Calculated properties

Task: estimate the PBEsol result for ZnHg2STe2 in P3m1.
Answer: computed band gap 0.0 eV

Task: estimate the PBE0@PBE result for PHF2 in P212121 (-2% biaxial strain in the (001) plane).
Answer: computed smallest direct gap 4.767 eV

Task: estimate the rev-vdW-DF2 result for Cs3RbLi2In2Br12 in R3m (remark: doubtful: it includes the strain energy of another functional's geometry).
Answer: formation energy -1.6 eV/atom

Q: What does MACE-MPA-0 (machine-learned potential) give for zirconium germanate in P2_1/c?
A: The lowest optical phonon at the zone centre (negative if imaginary) is 61.64 cm⁻¹.

Q: What does rev-vdW-DF2 give for TiSeTe in P-6m2 (-1.5% biaxial strain in the (0001) plane)?
A: The density of states within about 0.2 eV of the Fermi level is 0.651 states/eV per atom, the energy relative to the unstrained cell is 3.506 meV/atom and the mean in-plane stress, positive in tension is -1.414 GPa.

Task: estimate the PET-OMAD-S (machine-learned potential) result for CdZn4SSe4 in R3m (uniaxial strain ∥ [0001]: +1.5%).
Answer: energy relative to the unstrained cell 1.505 meV/atom and uniaxial stress, positive in tension 1.422 GPa

Q: What does HSE06 give for ZrGe2N4 in R3m (+3% uniaxial strain along [0001])?
A: The computed smallest direct gap is 1.870 eV.

As measured, GaTe0.5Se0.5 (alloy, monoclinic, C2/m) has a band gap of 1.8 eV (nanostructure, photoluminescence).
Task: estimate the PBE0 result for Ga2TeSe in P-3m1 (+1.5% uniaxial strain along [1-100]).
Answer: computed smallest direct gap 1.689 eV